Computed values

K2CdSnS4 (I-4) was studied in GGA-PBEsol, where its static dielectric constant equals 12.0.
rhombohedral CsClF$_{6}$ (R-3, No. 148) was studied in GGA-PBEsol, where its static dielectric constant equals 9.1.
Within GGA-PBEsol, trigonal potassium thallium sulfide KTlS (P3m1, No. 156) is found to have a static dielectric constant of 9.9.
Within GGA-PBEsol, triclinic RbAsCl$_{3}$F (P1, No. 1) (biaxially strained by -1.5% in the (001) plane) is found to have a static dielectric constant of 8.6.
Within r2SCAN meta-GGA, orthorhombic MgCd$_{3}$SeTe$_{3}$ (Pmm2, No. 25) (+2% [010] uniaxial strain) is found to have a static dielectric constant of 9.8.
Within r2SCAN meta-GGA, monoclinic AgH$_{3}$NI (P2$_{1}$/m, No. 11) is found to have a static dielectric constant of 6.6.
trigonal magnesium lanthanum copper phosphide MgLaCuP$_{2}$ (P3m1, No. 156) (biaxially strained by -2.4% in the (11-20) plane) was studied in GGA-PBEsol (remark: doubtful), where its static dielectric constant equals 20.9.
orthorhombic LuCN$_{2}$F (Cmcm, No. 63) was studied in GGA-PBEsol, where its static dielectric constant equals 11.7.
Within r2SCAN meta-GGA, tetragonal KC$_{2}$S$_{2}$ (I4/mmm, No. 139) is found to have a static dielectric constant of 5.7.
In experiments on unstrained Sr2AlNbO6 (Fm-3m), the static permittivity is 19 (ceramic, at 8.3 GHz, sintered in oxygen). Sr2AlNbO6 (Fm-3m) (+0.8% uniaxial strain along [110]) was studied in r2SCAN meta-GGA, where its static dielectric constant equals 26.3.
In the lab, unstrained MgTa2O6 (P42/mnm) shows a static permittivity of 28 (ceramic, 298 K). trirutile MgTa$_{2}$O$_{6}$ (biaxially strained by -1.5% in the (001) plane) was studied in GGA-PBEsol, where its static dielectric constant equals 31.1.
In experiments on unstrained CaO (Fm-3m), the static permittivity is 11.8 (283 K, dielectric measurement at 2 MHz). the calcium oxide CaO (biaxially strained by -0.8% in the (111) plane) was studied in N12, where its static dielectric constant equals 15.7.
In the lab, BiNbO4 (Pnna) shows a static permittivity of 41.5 (ceramic, microwave, with 0.4 wt% B2O3 sintering aid, sintered 960 C). Within GGA-PBEsol, tetragonal bismuth niobium oxide BiNbO$_{4}$ (I4$_{1}$/a, No. 88) is found to have a static dielectric constant of 38.8.
Within GGA-PBEsol, La2Sc3In2N7 (R3m) (remark: doubtful) is found to have a static dielectric constant of 93.2.
When Li3VO4 (Pmn21) is measured, the static permittivity is 6.65 (powder, microwave dielectric measurement). Li3VO4 (I-42m) was studied in r2SCAN meta-GGA, where its static dielectric constant equals 6.5.
Within GGA-PBEsol, orthorhombic MgZn$_{2}$S$_{2}$Te (Imm2, No. 44) (remark: doubtful) is found to have a static dielectric constant of 9.4.
orthorhombic Mg$_{5}$SSe$_{4}$ (Immm, No. 71) was studied in r2SCAN meta-GGA, where its static dielectric constant equals 17.4.
As measured, unstrained Ba2LaNbO6 (C2/m) has a static permittivity of 45 (Hakki-Coleman resonator). monoclinic barium lanthanum niobium oxide Ba$_{2}$LaNbO$_{6}$ (C2/m, No. 12) (+2% uniaxial deformation along [010], cell otherwise fixed) was studied in r2SCAN meta-GGA, where its static dielectric constant equals 64.2.
trigonal magnesium cadmium zinc oxide MgCdZnO$_{3}$ (P-3m1, No. 164) (-3% [0001] uniaxial strain) was studied in r2SCAN+D4, where its static dielectric constant equals 16.0.
cubic strontium zirconium palladium oxide Sr$_{2}$ZrPdO$_{6}$ (Fm-3m, No. 225) was studied in GGA-PBEsol, where its static dielectric constant equals 33.0.
Within r2SCAN meta-GGA, hexagonal rubidium sodium scandium sulfide RbNaSc$_{2}$S$_{4}$ (P-6m2, No. 187) is found to have a static dielectric constant of 13.7.
Within GGA-PBEsol, CdZnTe2 (Pmc21) (+4.5% shear strain between [100] and [001]) (remark: doubtful) is found to have a static dielectric constant of 11.4.
Within GGA-PBEsol, Ca4SeS5 (Cm) is found to have a static dielectric constant of 28.1.
As measured, unstrained SiO2 (amorphous, fused silica) has a static permittivity of 3.78. Within r2SCAN meta-GGA, tetragonal SiO$_{2}$ (I-42d, No. 122) (+2% [110] uniaxial strain) is found to have a static dielectric constant of 3.7.